DFT results

PBEsol run on SnCo3O4 (No. 156) finished: density of states within about 0.2 eV of the Fermi level = 0.861 states/eV per atom, spin polarisation near the Fermi level = -31.38 %, largest spin moment on one atom = 2.273 μB
optB88-vdW run on RuCo (R-3m) (remark: not the ground state) finished: density of states within about 0.2 eV of the Fermi level = 1.477 states/eV per atom, mean Fermi velocity = 3.917 10⁵ m/s
PBEsol run on Pt3NiGeSi3 (No. 6), at a pressure of 4 GPa finished: density of states within about 0.2 eV of the Fermi level = 0.274 states/eV per atom
LAK run on TaNbAsP (Imm2), at 2.5 GPa finished: density of states within about 0.2 eV of the Fermi level = 0.147 states/eV per atom
PBE run on Mo2Ir (No. 225) finished: density of states within about 0.2 eV of the Fermi level = 1.021 states/eV per atom, mean Fermi velocity = 3.652 10⁵ m/s
rev-vdW-DF2 run on VFe2Co (P4/mmm), +1.5% uniaxial strain along [100] (remark: doubtful) finished: density of states within about 0.2 eV of the Fermi level = 1.044 states/eV per atom, mean Fermi velocity = 2.148 10⁵ m/s, spin polarisation near the Fermi level = -68.53 %, largest spin moment on one atom = 1.735 μB
PBEsol run on VNbO4 (No. 65), (001) plane strained biaxially by +1% finished: density of states within about 0.2 eV of the Fermi level = 0.533 states/eV per atom, spin polarisation near the Fermi level = 80.63 %, largest spin moment on one atom = 1.459 μB, energy relative to the unstrained cell = 2.233 meV/atom, mean in-plane stress, positive in tension = 3.708 GPa
PBEsol run on Mo3Ru3Ge2Si (No. 174) finished: density of states within about 0.2 eV of the Fermi level = 1.041 states/eV per atom
r²SCAN run on TaNbTi2Si4 (No. 47), at a pressure of 2.5 GPa finished: density of states within about 0.2 eV of the Fermi level = 0.482 states/eV per atom
PBEsol run on IrCoNi2Al4 (No. 47) finished: density of states within about 0.2 eV of the Fermi level = 0.448 states/eV per atom
rSCAN run on GaSb (gallium antimonide) (No. 187) finished: density of states within about 0.2 eV of the Fermi level = 0.458 states/eV per atom, mean Fermi velocity = 11.71 10⁵ m/s
r²SCAN run on layered perovskite Sr2MoO4 finished: density of states within about 0.2 eV of the Fermi level = 0.335 states/eV per atom
PBEsol run on L10 iron palladium (No. 123), at a pressure of 1.5 GPa finished: density of states within about 0.2 eV of the Fermi level = 0.624 states/eV per atom, mean Fermi velocity = 4.985 10⁵ m/s, spin polarisation near the Fermi level = -56.58 %, largest spin moment on one atom = 2.899 μB, enthalpy relative to the CsCl type structure = -145.7 meV/atom [measured: FePd (P4/mmm) at ambient pressure: ordered moment = 3.01 μB (for Fe, extrapolated from room temperature to 0 K, by neutron diffraction)]
WC run on BaSc2ZrS4 (No. 12), +1.5% (001) biaxial strain, out-of-plane dimension fixed finished: density of states within about 0.2 eV of the Fermi level = 0.430 states/eV per atom
rev-vdW-DF2 run on ZrSi3C4 (Pmm2), on the lattice of GeSi3C4 finished: density of states within about 0.2 eV of the Fermi level = 0.165 states/eV per atom
SCAN run on MgPb3 (No. 187) finished: density of states within about 0.2 eV of the Fermi level = 0.475 states/eV per atom, mean Fermi velocity = 10.97 10⁵ m/s
PBEsol run on W3ZrN4 (No. 156) finished: density of states within about 0.2 eV of the Fermi level = 0.602 states/eV per atom
r²SCAN run on MnCoPd3Pt3 (No. 115), lattice fixed to that of MnCoPd3Ni3 finished: density of states within about 0.2 eV of the Fermi level = 0.766 states/eV per atom, spin polarisation near the Fermi level = -11.25 %, largest spin moment on one atom = 3.834 μB
PW91 run on Fe5Ni (No. 65), (001) plane strained biaxially by +1.5% finished: density of states within about 0.2 eV of the Fermi level = 0.847 states/eV per atom, spin polarisation near the Fermi level = -55.43 %, largest spin moment on one atom = 2.682 μB
LDA run on Ta3W5 (Pmmm) finished: density of states within about 0.2 eV of the Fermi level = 0.507 states/eV per atom, shear modulus (Hill average) = 119.2 GPa, Young's modulus (Hill average) = 315.5 GPa, Poisson's ratio (Hill average) = 0.323, longitudinal speed of sound in a polycrystal = 4.902 km/s, transverse speed of sound in a polycrystal = 2.505 km/s
rVV10 run on Cd3B2Pb3C2 (No. 187), at a pressure of 16 GPa finished: density of states within about 0.2 eV of the Fermi level = 0.325 states/eV per atom
PBEsol run on CoFe (No. 166) (remark: doubtful) finished: density of states within about 0.2 eV of the Fermi level = 1.357 states/eV per atom, spin polarisation near the Fermi level = -19.26 %, resistivity times mean free path, ρλ (mean over directions) = 5.573 10⁻¹⁶ Ω m², resistivity times mean free path, ρλ (in the basal plane) = 5.139 10⁻¹⁶ Ω m²
LDA run on NbTiS4 (No. 187) finished: density of states within about 0.2 eV of the Fermi level = 0.534 states/eV per atom
r2SCAN+rVV10 run on TaSe2 (P63/mmc), +1.5% biaxial strain in the (0001) plane finished: density of states within about 0.2 eV of the Fermi level = 0.787 states/eV per atom, energy relative to the unstrained cell = 6.829 meV/atom, mean in-plane stress, positive in tension = 3.163 GPa